Computed values

At the r²SCAN level, FeCo3Cd4 in P4/mmm, No. 123 shows a net magnetic moment μ of 0.9 μB per atom.
According to GGA-PBEsol, Sc5CoGa4 in P4/mmm, No. 123 (under biaxial strain of -3% in the (001) plane) has a net magnetic moment μ of 0.1 μB per atom.
According to PBEsol+U, ErAgTe2 in P-421m, No. 113 has a net magnetic moment μ of 0.7 μB per atom.
At the vdW-DF2 level, RbCrSe2O8 in P-3, No. 147 (using the RbCrS2O8 cell parameters) shows a net magnetic moment μ of 0.2 μB per atom.
At the r²SCAN level, Sc3VCo4 in R-3m (remark: doubtful) shows a net magnetic moment μ of 0.3 μB per atom.
According to HISS, ScTaCo4Ga2 in P-6m2 has a net magnetic moment μ of 0.9 μB per atom.
At the rVV10 level, Co3Pt4Cu5 in P3m1, No. 156 (using the Co3Ag4Cu5 cell parameters) shows a net magnetic moment μ of 0.5 μB per atom.
According to GGA-PBEsol, MnNi5Ag6 in Immm (on the lattice of MnNi5Zn6) has a net magnetic moment μ of 0.4 μB per atom.
According to PBEsol+SOC, UIr2Si2 in P4/nmm, No. 129 (remark: not the ground state) has a net magnetic moment μ of 0.2 μB per atom.
At the HSE level, MgGd2FeO6 in C2/m, No. 12 (under an applied pressure of 6 GPa) shows a net magnetic moment μ of 1.6 μB per atom.
According to GGA-PBEsol, LaVNO in P4/mmm, No. 123 has a net magnetic moment μ of 0.0 μB per atom.
At the PBEsol+SOC level, L10 PtCo in P4/mmm (remark: not the ground state) shows a net magnetic moment μ of 0.0 μB per atom. In experiments on PtCo (P4/mmm), the net moment is 1.2 μB/atom.
According to HSE, MnSnS4 in P2/m, No. 10 (ferromagnetic (001) sheets with alternating magnetization) has a net magnetic moment μ of 0.0 μB per atom.
At the WC level, NiFe in P4/nmm, No. 129 shows a net magnetic moment μ of 1.4 μB per atom. Experiment gives Fe0.5Ni0.5 (alloy, Fm-3m) a saturation moment per atom of 1.69 μB (experimental value quoted from Swartzendruber et al.).
At the WC level, CoNi5 in C2/m, No. 12 (under biaxial strain of +2% in the (001) plane) shows a net magnetic moment μ of 0.8 μB per atom.
At the r²SCAN level, TiWRuCo3 in R3m, No. 160 shows a net magnetic moment μ of 0.9 μB per atom.